* SnPtS3Se (P3m1), (0001)-plane biaxial strain: -0.8%: PBE+D3(BJ) E(ε) − E(0) 1.527 meV per atom, mean biaxial stress (tension positive) -1.453 GPa
* Li6SbBi (R-3m), (0001)-plane biaxial strain: +1%: r²SCAN mh* (harmonic average over directions) 0.252 m_e, E(ε) − E(0) 0.771 meV per atom, mean biaxial stress (tension positive) 0.955 GPa
* GaNbCGe (P3m1): GGA-PBE (remark: doubtful: it includes the strain energy of another functional's geometry) formation energy from the elements 0.56 eV/atom
* MoReSe4, 2D sheet: GGA-PBEsol WF 4.39 eV
* GeSi4 (C2/m), +3% uniaxial strain along [010], other dimensions held: GGA-PBE me* 0.31 m_e
* Ruddlesden-Popper Sr2TiO4 (I4/mmm), at 10 GPa: HSE06 calculated Eg 3.57 eV; vs measured: Sr2TiO4 (I4/mmm) at ambient pressure: band gap 3.5 eV (powder, UV-Vis against BaSO4)
* SnGe4Pb (P3m1): PET-OMat-S (machine-learned potential) wavenumber of the lowest-lying optical phonon at the Brillouin zone centre (negative if imaginary) 31.12 1/cm
* ordered Sn0.2Ge0.8S0.2Te0.8 (R3m), +1.5% [11-20] uniaxial strain: MS2 (remark: doubtful) mh* (harmonic average over directions) 0.125 m_e
* ordered GeS0.2Se0.4Te0.4 (Cm), (001)-plane biaxial strain: -4.5%: GGA-PBEsol calculated Eg 0.00 eV
* Gd2La5Pt16 (I-42m): PBE+U cell volume per atom 20.7 A^3/atom
* HfMoSi (P3m1): GGA-PBEsol cell volume per atom 17.4 A^3/atom
* TiNb4C2N3 (R3m): PET-MAD-S 1.6 (machine-learned potential) B0 247 GPa